DFT results

formula  space group  case  method  remark  result  experimental value
tetragonal AgCoTi4  P4/mmm  -  r²SCAN  -  unit-cell edge length a 2.968 Å; c-axis length 10.73 Å; theoretical density 6.292 g/cm³; mean nearest-neighbour distance 2.708 Å  -
La6AsP2Sb3  C2/m  -  rev-vdW-DF2  -  cell volume per atom 31.4 Å^3/atom  -
monoclinic W2ZrS5Se  Cm  +2.25% biaxial strain in the (001) plane  r²SCAN+rVV10  -  mean in-plane stress σ∥ (positive = tensile) 2.435 GPa  -
tetragonal Bi2Co2VTi  P-4m2  on the lattice of TiVCo2Sb2  r²SCAN  -  mean nearest-neighbour distance 2.525 Å; mean bond length between the Bi site and its 4 nearest neighbours 2.526 Å  -
rhombohedral ordered Cd0.75Mg0.25S0.25Te0.75  R3m  -  PET-OMAD-S (machine-learned potential)  without LO-TO splitting  top zone-centre optical mode 278 1/cm  -
orthorhombic ordered Cd0.75Zn0.25Te0.75S0.25  Pmm2  -  Stillinger-Weber (force field)  -  arithmetic mean of the Voigt and Reuss shear moduli 23.82 GPa; Young's modulus E in the Hill approximation 62.02 GPa; largest normal-mode wavenumber at the simulation cell's Brillouin-zone center 390.1 1/cm; mixing energy relative to Cd3ZnS4 and Cd3ZnTe4 in the Pmm2 structure 35.21 meV atom⁻¹; polycrystalline Poisson's ratio ν (Hill average) 0.302; aggregate compressional wave velocity VP 3.850 km s⁻¹  -
Pt2Te2SeS  Pm  -  AM05  -  enthalpy of formation -0.35 eV per atom  -
cubic W2VHf  F-43m  on the lattice of NbVW2  PBEsol  -  electron-phonon coupling constant λ 0.545; electron mean free path at 300 K 5.239 nm  -
trigonal Nb2ZrSe4Te2  P3m1  -  rVV10  -  compression modulus 37 GPa  -
orthorhombic ZnAu2CdBa  F222  -  HSE06  without LO-TO splitting  top zone-centre optical mode 123 1/cm  -
orthorhombic Nb2Hf2CN3  Pmmm  on the lattice of Hf2Zr2CN3  LDA  -  calculated band gap 0.00 eV  -
tetragonal ordered Zn0.5Cd0.5O  P4/mmm  +3.6% uniaxial strain along [001], other dimensions held  vdW-DF2  -  density of states within about 0.2 eV of the Fermi energy 0.121 states/eV per atom; strain energy 7.283 meV atom⁻¹; uniaxial stress (+ tensile, − compressive) 4.853 GPa  -
orthorhombic In2B2AsSb3  Pmm2  -  rev-vdW-DF2  doubtful: it includes the strain energy of another functional's geometry  enthalpy of formation 0.38 eV per atom  -
monoclinic CaBa2B2S6  C2/m  -  HSE06  -  enthalpy of formation -1.53 eV per atom  -
monoclinic ordered Mg0.25Zn0.25Cd0.5Te  Cm  -3% biaxial strain in the (010) plane  PBEsol  -  cell volume per atom 31.3 Å^3/atom  -
tetragonal Ir2VTa  I-4m2  -  HSE06  -  Debye characteristic temperature from elastic data 302.0 K  -
LuMoO4Br  P-1  -  PET-MAD-S 1.6 (machine-learned potential)  -  cell volume per atom 17.2 Å^3/atom  -
rhombohedral ordered ZnS0.2Se0.8  R3m  -  GW (G0W0 from PBEsol)  -  calculated band gap 2.46 eV  ZnS0.2Se0.8 (P63mc): band gap 2.84 eV (nanostructure, UV-vis absorption edge)
AlB2-type hafnium diboride  -  -  PBEsol  doubtful: two programs disagree under PBEsol  phonon-limited electrical resistivity ρc at 300 K 5.505 μΩ-cm  resistivity 9 μΩ cm (hexagonal)
trigonal Ta2TiBaO8  P-3m1  on the lattice of BaTiV2O8  PBEsol  -  calculated minimum direct energy gap 3.049 eV  -
InGaP2  Cmmm  at 6 GPa  N12  without LO-TO splitting  top zone-centre optical mode 422 1/cm  InGaP2 (alloy, F-43m) at ambient pressure: highest zone-centre phonon 372 cm⁻¹ (infrared transmission)
tetragonal monostrontium ruthenate  I4/mcm  +1% biaxial strain in the (110) plane  HSE06  -  cell volume per atom 12.1 Å^3/atom  unstrained SrRuO3 (Pnma): volume 12.08 Å³/atom (diffraction)
cubic GaCuC4N4  P-43m  +1.5% uniaxial strain along [111]  PBEsol  -  lowest zone-center optical phonon frequency (negative if imaginary) 70.45 1/cm; orientationally averaged electronic relative permittivity εr,∞ 2.902; direction-averaged n(0) 1.703; birefringence Δn (ne − no) 0.015  -
Ta3Mn2Fe  P4/mmm  -  optB88-vdW+SOC  -  density of states within about 0.2 eV of the Fermi energy 0.574 states/eV per atom; largest on-site spin moment 0.807 Bohr magnetons; largest orbital moment magnitude on any atom 0.031 Bohr magnetons  -
ZnGa2STe2Se  P1  -0.8% biaxial strain in the (100) plane  r²SCAN  -  unit-cell edge length a 5.793 Å; lattice parameter b 5.785 Å; c-axis length 6.808 Å; theoretical density 5.112 g/cm³; mean nearest-neighbour distance 2.421 Å; minimum first-shell distance around S 2.309 Å  -
trigonal PtHf2S4Se2  P3m1  -  mBEEF  -  calculated minimum direct energy gap 1.465 eV  -
zircon-type lutetium vanadate  -  -  r²SCAN  -  static relative permittivity 11.6  -
monoclinic ordered ZnGa0.5Al0.5  C2/m  at 16 GPa  HISS  -  lowest zone-center optical phonon frequency (negative if imaginary) 104.1 1/cm  -
tetragonal Zn2AuLa3  P4/mmm  -  PBEsol  -  density of states within about 0.2 eV of the Fermi energy 0.998 states/eV per atom; arithmetic mean of the Voigt and Reuss shear moduli 24.40 GPa; Young's modulus E in the Hill approximation 64.31 GPa; elastic stiffness constant C11 82.01 GPa; elastic stiffness constant C12 51.84 GPa; elastic stiffness constant C13 46.90 GPa  -
B20 rhenium monosilicide  -  -  PBEsol  -  calculated band gap 0.00 eV  band gap 0 eV (FeSi type, a metal, no gap)
PtCo2Cu3  P-6m2  -  MACE-MPA-0 (machine-learned potential)  -  arithmetic mean of the Voigt and Reuss shear moduli 57.61 GPa; Young's modulus E in the Hill approximation 154.6 GPa; elastic stiffness constant C11 281.4 GPa; elastic stiffness constant C12 163.6 GPa; elastic stiffness constant C13 84.18 GPa; elastic stiffness constant C33 258.5 GPa  -
orthorhombic GaCa2Si  Amm2  -  PBEsol  -  density of states within about 0.2 eV of the Fermi energy 0.332 states/eV per atom; ⟨vF⟩ 4.092 10⁵ m/s; Drude plasma energy ħω_p averaged over directions 2.548 eV; ⟨ρλ⟩ (orientational average) 34.84 10⁻¹⁶ Ω m²  -